revPBE+D3 run on hexagonal rhenium diboride finished: G_iso = 295 GPa, polycrystalline Young's modulus E = 695 GPa, polycrystalline Poisson's ratio ν = 0.179, elastic stiffness constant C11 = 682 GPa, elastic stiffness constant C12 = 171 GPa, elastic stiffness constant C13 = 127 GPa [measured: shear modulus 276 GPa (polycrystal, 300 K, resonant ultrasound spectroscopy), Young's modulus 712 GPa, Poisson's ratio 0.21 (hexagonal ReB2 type, 295 K, resonant ultrasound spectroscopy), C11 674 GPa (hexagonal ReB2 type, 295 K, resonant ultrasound spectroscopy), C12 192 GPa (hexagonal ReB2 type, 295 K, resonant ultrasound spectroscopy), C13 185 GPa (295 K, resonant ultrasound spectroscopy)]
MS2 run on hydroxyl topaz (Al2SiO4(OH)2) (No. 62) finished: bulk modulus B_0 = 163 GPa
r²SCAN+rVV10 run on tungsten tetrachloride oxide (No. 79) (remark: the highest of several in any direction) finished: zone-center LO phonon frequency = 930 cm-1
PET-OMat, harmonic, on a structure that the potential relaxed and DFT didn't run on cubic boron monoarsenide (remark: without LO-TO splitting) finished: highest phonon wavenumber at q = 0 (without LO–TO splitting) = 686 cm-1 [measured: highest zone-centre phonon 698 cm⁻¹ (zinc blende, single crystal, 294 K, Raman spectroscopy)]
BEEF-vdW run on B1 sodium hydride finished: mean atomic volume = 14.2 Å^3/atom [measured: volume 14.53 Å³/atom (diffraction)]
vdW-DF-cx run on monoclinic silver orthovanadate finished: mean atomic volume = 14.1 Å^3/atom [measured: volume 14.55 Å³/atom (153 K, diffraction)]
rev-vdW-DF2 run on calcite-type FeBO3 (R-3c) (remark: without LO-TO splitting) finished: highest phonon wavenumber at q = 0 (without LO–TO splitting) = 1157 cm-1
PBE+D3 run on HgIn2Te4 (I-42m) finished: mean atomic volume = 34.5 Å^3/atom [measured: HgIn2Te4 (I-4): volume 33.81 Å³/atom (diffraction)]
HSEsol run on Cr2O3 (R-3c) finished: highest zone-center phonon frequency with LO-TO splitting = 769 cm-1
AM05 run on Ni2MnGa (No. 225) finished: net magnetization = 1.00 μB per atom [measured: saturation moment per atom 1.05 μB]
LC-ωPBE run on Bi2ZnB2O7 (Pba2), on the r2SCAN structure finished: calculated bandgap energy = 8.65 eV [measured: Bi2ZnB2O7 (phase not stated): band gap 3.03 eV]
B3LYP run on ytterbium(II) telluride (No. 225) finished: TO(Γ) frequency = 91.8 cm-1 [measured: zone-centre TO phonon 98 cm⁻¹ (IR)]
HSE06+D3 run on tetragonal tricadmium diphosphide finished: formation energy = -0.06 eV/atom [measured: formation enthalpy -100.9 kJ/mol (298 K)]
rVV10 run on red bronze KMo3O9 (C2/m) finished: net magnetization = 0.00 μB per atom
G0W0 and the Bethe-Salpeter equation, for the lowest exciton, which may be dark or indirect run on CsSmGeSe4 (No. 19), geometry from r2SCAN plus rVV10 nonlocal correlation (remark: estimated for the indirect exciton, with the direct one at 2.91 eV; 4f levels left out) finished: calculated E_g (optical) = 2.84 eV [measured: band gap 2.2 eV (orthorhombic)]
PBE run on tetragonal ferrous telluride finished: mean atomic volume = 24.2 Å^3/atom [measured: FeTe (P63/mmc): volume 17.67 Å³/atom (diffraction)]
r²SCAN run on tetragonal tungsten silicide (No. 139) finished: mean atomic volume = 13.4 Å^3/atom [measured: volume 13.48 Å³/atom (diffraction)]
PBEsol run on dimorphite (As4S3) (Pnma) finished: formation energy = -0.07 eV/atom
optB88-vdW run on triiron aluminide (No. 225) finished: mean atomic volume = 11.7 Å^3/atom
PBE run on 1T-iron diiodide finished: mean atomic volume = 35.4 Å^3/atom
rVV10 run on diamond cubic elemental tin finished: a-axis lattice constant = 6.686 Å [measured: a = 6.483 Å (90 K)]
PBEsol, harmonic, on the crystal relaxed again in that run on rock salt chromium(III) nitride (remark: relaxed again into space group Pmmn; without LO-TO splitting) finished: highest phonon wavenumber at q = 0 (without LO–TO splitting) = 551 cm-1 [measured: CrN (Fm-3m): highest zone-centre phonon 403 cm⁻¹ (film, 300 K, far-infrared ellipsometry)]
BEEF-vdW run on cubic CaTiO3 (Pm-3m) finished: mean atomic volume = 11.8 Å^3/atom [measured: CaTiO3 (Pnma): volume 11.18 Å³/atom (diffraction)]
PBEsol run on theta-triiron carbide finished: net magnetization = 1.22 μB per atom [measured: saturation moment per atom 1.2 μB (cementite, 291 K, average per Fe atom at 18 C)]
optB86b-vdW run on fluorite europous fluoride finished: formation energy = -3.91 eV/atom [measured: formation enthalpy -1188 kJ/mol]
r²SCAN+D3 run on LuCoC2 (Amm2) finished: net magnetization = 0.00 μB per atom
revPBE+D3 run on YAG (Y3Al5O12) (Ia-3d) finished: highest zone-center phonon frequency with LO-TO splitting = 852 cm-1
PBE run on calcium dihydroxide (No. 164) finished: formation energy = -1.89 eV/atom [measured: formation enthalpy -236 kcal/mol (291 K)]
r²SCAN0 run on lithium orthomolybdate (No. 148) finished: formation energy = -2.28 eV/atom [measured: formation enthalpy -1520 kJ/mol (298.15 K, National Bureau of Standards evaluation of thermochemical measurements)]
r²SCANh run on Na2ZnGe2Se6 (No. 140) finished: a-axis lattice constant = 7.864 Å, lattice constant c = 18.839 Å [measured: a = 7.757, c = 18.734 Å (293 K, diffraction)]
r²SCAN+D4 run on B1 cerium(III) nitride finished: formation energy = -1.76 eV/atom [measured: formation enthalpy -326.6 kJ/mol (298 K)]
r²SCAN run on half-Heusler LiCdP finished: mean atomic volume = 18.8 Å^3/atom